Q: What does MACE-MPA-0 (machine-learned potential) give for copper tantalum niobium sulfide (Cu<sub>2</sub>TaNbS<sub>6</sub>) (No. 26)?
A: The volume is 20.7 Å³ per atom.

Q: What does GGA-PBE give for magnesium mercury zinc sulfide (Mg<sub>2</sub>Hg<sub>3</sub>Zn<sub>3</sub>S<sub>8</sub>) (No. 156) (-2% biaxial strain in the (0001) plane)?
A: The volume is 22.8 Å³ per atom.

Q: What does SevenNet-0 (machine-learned potential) give for GeTiO<sub>4</sub> (No. 164) (P-3m1 order with 62% unlike pairs)?
A: The volume is 23.1 Å³ per atom.

Q: What does GGA-PBE give for intermetallic TiW<sub>4</sub> (No. 69) (+1.6% biaxial strain in the (001) plane)?
A: The volume is 16.5 Å³ per atom.

Q: What does GGA-PBE give for TiSi<sub>2</sub>O<sub>6</sub> (No. 5) (at 5 GPa)?
A: The volume is 13.0 Å³ per atom.

Task: estimate the PET-MAD-S 1.6 (machine-learned potential) result for hafnium titanium nitride (HfTiN<sub>2</sub>) (No. 12).
Answer: volume 10.7 Å³ per atom

Measurements on NbBaO3 (Pm-3m) find a volume of 13.18 Å³/atom (diffraction).
Q: What does vdW-DF-cx give for cubic perovskite NbBaO<sub>3</sub>?
A: The volume is 13.9 Å³ per atom.

Q: What does LDA give for Hf<sub>2</sub>CN (No. 166) (+2% uniaxial strain along [0001])?
A: The volume is 11.7 Å³ per atom.

Q: What does GGA-PBEsol give for Sb<sub>2</sub>TiScO<sub>6</sub> (No. 25)?
A: The volume is 13.4 Å³ per atom.

Task: estimate the Stillinger-Weber (force field) result for Zn4Se3Te (Pmm2).
Answer: volume 24.3 Å³ per atom

Task: estimate the PET-OMat-S (machine-learned potential) result for Ta<sub>2</sub>SiGe<sub>3</sub> (No. 38).
Answer: volume 16.1 Å³ per atom

Q: What does GGA-PBEsol give for strontium gold manganese arsenide (SrAuMnAs<sub>2</sub>) (No. 119)?
A: The volume is 20.9 Å³ per atom.

Q: What does r²SCAN give for HfVNb2N4 (P2/m) (+1.6% biaxial strain in the (100) plane)?
A: The volume is 10.8 Å³ per atom.

Q: What does vdW-DF give for hafnium tantalum carbide (HfTaC<sub>2</sub>) (No. 115) (+1% biaxial strain in the (100) plane)?
A: The volume is 15.5 Å³ per atom.

Task: estimate the GGA-PBEsol result for gold silver chloride (AuAg<sub>2</sub>Cl<sub>3</sub>) (No. 63).
Answer: volume 21.1 Å³ per atom

Q: What does PET-MAD-S 1.6 (machine-learned potential) give for Ga<sub>3</sub>In<sub>3</sub>As<sub>5</sub>Sb (No. 8) (+1.5% uniaxial strain along [010])?
A: The volume is 26.7 Å³ per atom.

Experiment gives unstrained SnCuRh2 (Fm-3m) a volume of 14.51 Å³/atom (diffraction).
Task: estimate the GGA-PBE result for L21 SnCuRh<sub>2</sub> (+3.6% biaxial strain in the (001) plane).
Answer: volume 15.4 Å³ per atom

Q: What does GGA-PBE give for Cu<sub>2</sub>MgSnS<sub>4</sub> (copper magnesium tin sulfide) (No. 164)?
A: The volume is 23.3 Å³ per atom.

Q: What does PBE+D4 give for Al<sub>3</sub>Ga<sub>4</sub>N<sub>4</sub>P<sub>3</sub> (No. 8)?
A: The volume is 14.4 Å³ per atom.

Experiment gives Cu2O (Pn-3m) a volume of 12.96 Å³/atom (diffraction).
Task: estimate the GGA-PBE result for Cu2O (Pn-3m).
Answer: volume 13.3 Å³ per atom

Task: estimate the PET-OMAD-S (machine-learned potential) result for ZrGe<sub>3</sub>Si<sub>2</sub>N<sub>8</sub> (No. 5) (+1.5% biaxial strain in the (001) plane).
Answer: volume 11.4 Å³ per atom

Task: estimate the PET-OMAD-S+D3(BJ) (machine-learned potential) result for indium aluminum phosphide (In<sub>2</sub>Al<sub>3</sub>P<sub>5</sub>) (No. 44) (+2% biaxial strain in the (100) plane).
Answer: volume 22.3 Å³ per atom

Q: What does MACE-MPA-0 (machine-learned potential) give for Sr<sub>2</sub>FeNbO<sub>6</sub> (strontium iron niobate) (No. 123)?
A: The volume is 13.2 Å³ per atom.

Task: estimate the GGA-PBEsol result for indium gallium oxide (In<sub>3</sub>GaO<sub>6</sub>) (No. 146) (+1.6% biaxial strain in the (10-10) plane).
Answer: volume 12.2 Å³ per atom